According to PBEsol, Li2IrFeO4 (R-3m) has a magnetic moment per atom of 0.6 μB/atom.

At the AM05 level, BaK2GeO4 (I-4) shows an average volume per atom of 20 Å3/atom.

According to HSE06@PBE, Se2S (C2) (-1% equibiaxial strain in (001)) has a calculated band gap of 1.5 eV.

According to PBEsol, Ni2PF (R-3m) has a crystallographic density Dx of 6.460 g/cm³, a mean nearest-neighbour (NN) spacing of 2.231 angstrom, a lattice constant a of 2.823 angstrom, a c-axis length of 18.70 angstrom and a ⟨d⟩ from the Ni site to its 6 NNs of 2.256 angstrom.

According to LDA, rock-salt lithium chloride (Fm-3m) has a hole conductivity effective mass (directional harmonic mean) of 1.185 mₑ.

According to PBEsol, CaCu5-type Ni5Y (+3% equibiaxial strain in (0001)) has a magnetic moment per atom of 0.2 μB/atom.

According to LDA, a nanosheet of Ga3In3Se4Te2 (remark: doubtful) has an IP of 5.8 eV.

At the PBE level, Cr5Te8 (P-3m1) shows a magnetic moment per atom of 1.1 μB/atom. When CrTe1.6 (alloy, C2/m) is measured, the saturation moment per atom is 0.9231 μB (saturation magnetization).

According to PBEsol, SnTiSr2O6 (I4/m) ([001] axis strained by +1.6%, remaining dimensions unchanged) has a mean nearest-neighbour (NN) spacing of 2.103 angstrom, a shortest Sn–neighbor distance in the first coordination shell of 2.056 angstrom and a first-shell Sn bond distance (max.) of 2.088 angstrom.

According to r2SCAN, Pt2CoFe (Cmmm) (under +4.5% shear between [001] and [010]) has a magnetic moment per atom of 1.5 μB/atom.

According to PBE, a nanosheet of Al2Se2Te (remark: doubtful) has a work function φ of 4.9 eV.

At the PBE level, WRuO4 (Cmmm) shows an electronic DOS in a window of about ±0.2 eV centered on the Fermi energy of 0.498 states/eV per atom.

At the HSE06@PBE level, cubic caesium germanium iodide (Pm-3m) shows a calculated band gap of 0.8 eV. In experiments on CsGeI3 (R3m), the band gap is 1.53 eV.

According to PBEsol, PbSi7C8 (R3m) (-0.5% biaxial strain in the (0001) plane) has a lattice strain perpendicular to the (0001) planes of 0.130 %.

At the HSE06@PBE level, NbTaAl2O8 (Cm) (-2% equibiaxial strain in (001)) shows a calculated band gap of 5.4 eV.

According to r2SCAN, VNb3TaN5 (R3m) has an electronic DOS in a window of about ±0.2 eV centered on the Fermi energy of 0.538 states/eV per atom.